First-principles data

Experiment gives unstrained SnO (P4/nmm) a smallest direct gap of 2.27 eV. DD-r²SCANH predicts that orthorhombic SnO (Pmn2<sub>1</sub>, no. 31) (+2% biaxial strain in the (001) plane, other dimensions held) has a calculated smallest direct gap of 3.546 eV.
GW (G₀W₀@r²SCAN) predicts that rhombohedral Mg<sub>2</sub>Cd<sub>5</sub>STe<sub>6</sub> (R3m, no. 160) (-1.2% biaxial strain in the (0001) plane) has a calculated smallest direct gap of 1.364 eV.
GGA-PBEsol predicts that monoclinic InGaAlN<sub>3</sub> (Cm, no. 8) (+1.6% biaxial strain in the (010) plane, other dimensions held) has a calculated smallest direct gap of 1.022 eV.
DFT-LDA predicts that orthorhombic ordered CdSe<sub>0.5</sub>Te<sub>0.5</sub> (Pmn2<sub>1</sub>, no. 31) (remark: doubtful: the gap is so narrow that the bands may be crossed or inverted) has a calculated smallest direct gap of 0.140 eV.
HSE predicts that monoclinic HfZr<sub>2</sub>TiO<sub>8</sub> (Pm, no. 6) (+2% biaxial strain in the (001) plane) has a calculated smallest direct gap of 5.193 eV.
MN15-L gives trigonal YScInN<sub>3</sub> (P3m1, no. 156) (-3% biaxial strain in the (0001) plane) a calculated smallest direct gap of 2.159 eV.
r²SCAN+D4 gives RbAgCdTe2 (I-4m2) a calculated smallest direct gap of 1.411 eV.
Measurements on unstrained BAs (zinc blende, F-43m) find a smallest direct gap of 4.12 eV (300 K, spectroscopic ellipsometry). GW (G₀W₀@PBEsol) predicts that cubic BAs (F-43m) (+1% uniaxial strain along [001]) has a calculated smallest direct gap of 4.036 eV.
DFT-LDA gives trigonal CdZn<sub>5</sub>S<sub>4</sub>Se<sub>2</sub> (P3m1, no. 156) (+2.25% shear strain between [0001] and [11-20]) a calculated smallest direct gap of 1.271 eV.
Experiment gives MgSe (zincblende, F-43m) a band gap of 4.0 eV. MN12-SX gives wurtzite MgSe (P63mc) a calculated smallest direct gap of 3.711 eV.
vdW-DF3-opt2 gives Zr3N2O3 (Cmcm) a calculated smallest direct gap of 2.916 eV.
In the lab, GaAlO3 (alloy, R-3c) shows a band gap of 6.45 eV (film, XPS energy-loss onset). DD-PBE0 gives GaAlO3 (Pmn21) a calculated smallest direct gap of 6.427 eV.
HSE gives tetragonal FrNa<sub>2</sub>AsS<sub>4</sub> (I-42m, no. 121) (+2.25% biaxial strain in the (100) plane) a calculated smallest direct gap of 3.346 eV.
HSE predicts that rhombohedral Cd<sub>4</sub>SnSe<sub>3</sub>Te<sub>2</sub> (R3m, no. 160) (on the lattice of Pb4SnSe3Te2) (remark: doubtful: a control may not isolate what it is meant to, or may not be quite as described) has a calculated smallest direct gap of 0.801 eV.
GGA-PBEsol gives tetragonal Cu<sub>2</sub>GaAlSe<sub>4</sub> (I-4, no. 82) (+5.4% shear strain between [110] and [001]) a calculated smallest direct gap of 0.417 eV.
r²SCAN0 predicts that rhombohedral Cs<sub>2</sub>H<sub>6</sub>GeO<sub>6</sub> (R-3, no. 148) has a calculated smallest direct gap of 7.065 eV.
r²SCAN predicts that trigonal CsSrInI<sub>6</sub> (P312, no. 149) has a calculated smallest direct gap of 2.314 eV.
When Mg2GeO4 (spinel, Fd-3m) is measured, the optical gap is 5.1 eV (film, spectroscopic ellipsometry). DD-PBE0+SOC gives orthorhombic Mg<sub>2</sub>GeO<sub>4</sub> (Cmc2<sub>1</sub>, no. 36) a calculated smallest direct gap of 6.607 eV.
HSE gives monoclinic Rb<sub>2</sub>CaThO<sub>4</sub> (P2/m, no. 10) (+3.6% biaxial strain in the (010) plane, other dimensions held) a calculated smallest direct gap of 4.315 eV.
In experiments on unstrained CuNbO3 (C2/m), the smallest direct gap is 2.09 eV (powder, diffuse reflectance). HSE gives CuNbO3 (C2/m) (-2% biaxial strain in the (001) plane) a calculated smallest direct gap of 2.524 eV, a strain energy of 4.292 meV per atom and a direction-averaged in-plane stress σ<sub>ip</sub> (positive for tension) of -2.515 GPa.
PBEsol+D3(BJ) predicts that orthorhombic Ba<sub>2</sub>MgO<sub>3</sub> (Immm, no. 71) has a calculated smallest direct gap of 1.878 eV.
M05-2X gives cubic Be<sub>3</sub>ZnSe<sub>4</sub> (P-43m, no. 215) (+1% biaxial strain in the (110) plane) a calculated smallest direct gap of 5.639 eV.
AM05 gives tetragonal ordered CaS<sub>0.5</sub>Se<sub>0.5</sub> (P4/mmm, no. 123) a calculated smallest direct gap of 2.133 eV.
TASK gives trigonal Cs<sub>2</sub>LiInF<sub>6</sub> (P-3m1, no. 164) (+2.25% shear strain between [11-20] and [0001]) a calculated smallest direct gap of 8.385 eV.
As measured, GaN (P63mc) has a band gap of 3.45 eV (wurtzite, 298 K). GGA-PBEsol predicts that wurtzite GaN (P63mc) has a calculated smallest direct gap of 1.875 eV.
DFT-LDA gives cubic Rb<sub>2</sub>MgCdF<sub>6</sub> (Fm-3m, no. 225) (+1.5% biaxial strain in the (001) plane) a calculated smallest direct gap of 4.812 eV.
GLLB-SC predicts that trigonal Cd<sub>2</sub>HgZn<sub>3</sub>S<sub>6</sub> (P3m1, no. 156) (+1% biaxial strain in the (10-10) plane) has a calculated smallest direct gap of 1.796 eV.
In the lab, unstrained ZnSe (F-43m) shows a band gap of 2.7 eV (bulk). HSE12s predicts that zinc-blende ZnSe (F-43m) (-0.5% uniaxial strain along [110]) has a calculated smallest direct gap of 2.614 eV.
HSEsol predicts that orthorhombic CdPb<sub>3</sub>S<sub>3</sub>Se (Pmmm, no. 47) has a calculated smallest direct gap of 0.362 eV.
HSE predicts that ZnHgTe2 (P3m1) (-3% biaxial strain in the (11-20) plane) has a calculated smallest direct gap of 0.787 eV, a strain energy of 13.96 meV per atom and a direction-averaged in-plane stress σ<sub>ip</sub> (positive for tension) of -2.214 GPa.
r²SCAN gives rhombohedral Cd<sub>2</sub>InGa<sub>3</sub>O<sub>8</sub> (R-3m, no. 166) a calculated smallest direct gap of 2.033 eV.
DD-PBE0 gives NaAcTe2 (P63/mmc) a calculated smallest direct gap of 2.787 eV.